Calculated properties

Crystal	Symmetry	System	Theory	Calculated electronic band gap [eV]	measured
SiGe₂C	No. 115	uniaxially strained by +1.5% along [100]	optB88-vdW	0.0	-
Ba₂BiTaO₆	No. 123	under 8 GPa	DFT-PBE	0.0	Ba2BiTaO6 (R-3): band gap = 3.2 eV (film, 40 nm, optical absorption)
L12 Au₃Cu	-	ε = +2% along [001], all other strain components zero	DFT (LDA)	0.0	unstrained Au3Cu (ordered L1_2, Pm-3m): band gap = 0 eV (metallic, no gap)
Ca₂Y₂CBi₂	No. 187	-	AM05	0.0	-
CuGaO₂	No. 160	-	DFT-HSE06	0.0	CuGaO2 (delafossite): optical gap = 3.6 eV (direct absorption edge)
Ga₆NP₃Sb₂	No. 156	-	SCAN	0.0	-
Al2B3N5	C2	-3% biaxial strain in the (001) plane	DFT-PBEsol	2.9	-
Cd₂SeTe	No. 156	-	HSE06@PBE	0.9	-
Ba2ZrTiO6	Fm-3m	-	DFT-HSE06	3.7	Ba2ZrTiO6 (alloy, Pm-3m): band gap = 3.3 eV (diffuse reflectance)
HfC	No. 160	biaxial ε∥ = -1.2%, (112̄0) plane	DFT-PBEsol	0.5	-
double perovskite Sr₂MgWO₆	No. 87	(001) in-plane biaxial strain of -3%, no out-of-plane cell relaxation	PBE0	5.3	unstrained Sr2MgWO6 (I4/m): optical gap = 3.6 eV (at room temperature, from the onset of optical absorption)
Li₂HfWO₆	No. 146	uniaxially strained by +2.4% along [0001]	HSE06@PBE	4.8	-